At the r2SCAN meta-GGA level, Zn$_{2}$La$_{2}$AsSbO$_{2}$ [P4mm, tetragonal] shows a lowest ω$_{opt}$(Γ) (< 0 if imaginary) of 57.39 cm-1.
According to SevenNet-0 (machine-learned potential), WTa$_{2}$V$_{3}$C$_{6}$ [P4mm, tetragonal] has a bulk modulus B$_{0}$ of 333 GPa.
At the MS2 level, LuGa3Al2 [P-3m1] shows a cell volume per atom of 18 Å³/atom.
At the DFT (PBEsol) level, VHfCS [P$\bar{6}$m2, hexagonal] (keeping the HfNbCS lattice) shows an intrinsic resistivity at 300 K of 90 μΩ cm.
According to rMS-RPBEl, ZnRh$_{2}$Nb [Fm$\bar{3}$m, cubic] has an electronic density of states near the Fermi level (within about 0.2 eV) of 0.758 states/eV per atom and an average electron speed at the Fermi level of 2.713 10⁵ m/s.
At the PET-OMat-S (machine-learned potential) level, ZrTi$_{3}$C$_{2}$As$_{2}$ [P3m1, trigonal] shows a lowest ω$_{opt}$(Γ) (< 0 if imaginary) of 118.3 cm-1.
At the DFT (PBEsol) level, MgLuNO [P4/mmm, tetragonal] ((110) in-plane biaxial strain of +2%) (remark: doubtful) shows an ε(0) of 65.
According to HISS, BaCaGa<sub>4</sub>O<sub>8</sub> [Imm2] (pressurized to 15 GPa) has a theoretical band gap of 6.2 eV.
At the TM level, SrGeF$_{6}$ [Fm$\bar{3}$m, cubic] shows a ΔH$_{f}$ of -3.1 eV per atom.
According to r2SCAN meta-GGA, YNaO$_{2}$ [I4$_{1}$/amd, tetragonal] has an a-axis length of 4.597 Å, a c-axis length of 10.21 Å, a ρ$_{calc}$ of 4.428 g/cm³ and a mean NN distance of 2.288 Å.
At the PET-OMat-S (machine-learned potential) level, BaTl2S4 [Cccm] shows a lowest ω$_{opt}$(Γ) (< 0 if imaginary) of 30.63 cm-1.
According to DFT (PBEsol), Ga2PSb [R3m] (+1.2% biaxial strain in the (0001) plane) has a cell volume per atom of 25 Å³/atom.
At the HISS level, Hg$_{3}$BeS$_{4}$ [I$\bar{4}$2m, tetragonal] ((001) in-plane biaxial strain of -0.5%) shows a cell volume per atom of 22 Å³/atom.
At the r2SCAN meta-GGA level, GaMnGe [P4/nmm, tetragonal] ([110], [001] shear strain component = +1.5%) shows a net magnetic moment μ of 1.0 Bohr magnetons per atom. As measured, unstrained GaMnGe (P4/nmm) has a net moment of 0.553 μB/atom (at 4.2 K, from the saturation magnetisation).
According to HSEsol, WMoHfC$_{2}$ [R3m, rhombohedral] has a cell volume per atom of 12 Å³/atom.
According to rev-vdW-DF2, Pb$_{2}$CdAs$_{2}$ [R$\bar{3}$m, rhombohedral] has a cell volume per atom of 27 Å³/atom.